Simulation summary

Calculations on Am2O2BrCl (space group #99) (+2% equibiaxial strain in (100)) with r²SCAN yield a net magnetic moment of 2.00 μB/atom.

With PBEsol+SOC, we obtain for NiIr7 (space group #225) a net magnetic moment of 0.21 μB/atom.

Calculations on Co4RuNb (space group #216) with LDA yield a net magnetic moment of 0.51 μB/atom.

Calculations on Pt2ZrVS8 (space group #156) with rev-vdW-DF2 yield a net magnetic moment of 0.09 μB/atom.

Calculations on UWB4 (space group Cmmm) (+3% biaxial strain in the (001) plane) with HSE (remark: doubtful) yield a net magnetic moment of 0.31 μB/atom.

Calculations on RhPbF6 (space group #166) (cell parameters taken from BaRhF6) with TM yield a net magnetic moment of 0.12 μB/atom.

With GGA-PBEsol, we obtain for CrVTiN3 (space group #156) (remark: doubtful) a net magnetic moment of 0.38 μB/atom.

Calculations on Ni4Au5Pd (space group #65) with GGA-PBEsol yield a net magnetic moment of 0.21 μB/atom.

Calculations on Mn3CrTa4 (space group #123) with GGA-PBEsol yield a net magnetic moment of 0.06 μB/atom.

Calculations on CuIr6Fe (space group #123) ([110] axis strained uniaxially by -2.4%) with rVV10 yield a net magnetic moment of 0.36 μB/atom.

With PBEsol+SOC, we obtain for ZnFeO2 (space group Pmmm) a net magnetic moment of 0.00 μB/atom.

Calculations on C6H8Cl6Cu2N4 (space group #2) (-1.6% equibiaxial strain in (001)) with r2SCAN+D4 (remark: not the ground state) yield a net magnetic moment of 0.08 μB/atom.

With r2SCAN+D3(BJ), we obtain for C20H16Br4FeS8Se8 (space group #2) a net magnetic moment of 0.08 μB/atom.

With MS1, we obtain for BaAg2MnTe4 (space group I222) a net magnetic moment of 0.44 μB/atom.

With rVV10, we obtain for OsNa2Cl6 (space group #148) (ε_biax = -1.5% in the (0001) plane, all other strains zero) a net magnetic moment of 0.22 μB/atom.

Calculations on VCo (space group #221) with OFR2 yield a net magnetic moment of 0.97 μB/atom.

With r²SCAN, we obtain for half-Heusler NiDySb a net magnetic moment of 1.66 μB/atom.

Calculations on KRhF6 (space group R-3) (+2% biaxial strain in the (10-10) plane) with r²SCAN yield a net magnetic moment of 0.25 μB/atom.

With r2SCAN+D3(BJ), we obtain for VTe2 (space group #160) (at p = 0.5 GPa) a net magnetic moment of 0.34 μB/atom.

Calculations on CoMn (space group #221) with MS1 yield a net magnetic moment of 2.04 μB/atom.

Measurements on Ni0.75Pd0.25 (alloy, Fm-3m) find a saturation moment per atom of 0.59 μB. Calculations on PdNi3 (space group #139) (moments aligned ferromagnetically) with r²SCAN yield a net magnetic moment of 0.66 μB/atom.

With r²SCAN, we obtain for CrNa3O4 (space group #121) a net magnetic moment of 0.12 μB/atom.

Calculations on Fe2Ru9Au (space group P4/mmm) with r²SCAN (remark: doubtful) yield a net magnetic moment of 0.02 μB/atom.

With N12, we obtain for MnCo4Ga3 (space group Pmmm) (+0.8% biaxial strain in the (100) plane) a net magnetic moment of 0.57 μB/atom.

Calculations on CuTmGe (space group #186) ([11-20] axis strained uniaxially by -2.4%) with GGA-PBEsol yield a net magnetic moment of 0.52 μB/atom.

With PBEsol+SOC, we obtain for NpPd2Si2 (space group I4/mmm) (+2.4% biaxial strain in the (110) plane) (remark: not the ground state) a net magnetic moment of 0.66 μB/atom.

Calculations on AlCrF6 (space group #225) with HISS yield a net magnetic moment of 0.38 μB/atom.

With MS-B86bl, we obtain for Cu2Ni2Co3 (space group #160) (at p = 3 GPa) a net magnetic moment of 0.93 μB/atom.

With r²SCAN, we obtain for SnCo7 (space group #225) (cell parameters taken from Rh7Sn) a net magnetic moment of 1.57 μB/atom.

With SCAN+rVV10, we obtain for RuRb2I6 (space group #225) a net magnetic moment of 0.22 μB/atom.

With r²SCAN, we obtain for Al8Cu4Np (space group #139) (+4.5% equibiaxial strain in (001)) a net magnetic moment of 0.33 μB/atom.

Experimentally, unstrained Fe0.75Co0.25 (alloy, Im-3m) has a saturation moment per atom of 2.45 μB (magnetization). With BEEF-vdW, we obtain for Fe3Co (space group Immm) (+4.5% biaxial strain in the (010) plane) a net magnetic moment of 2.41 μB/atom.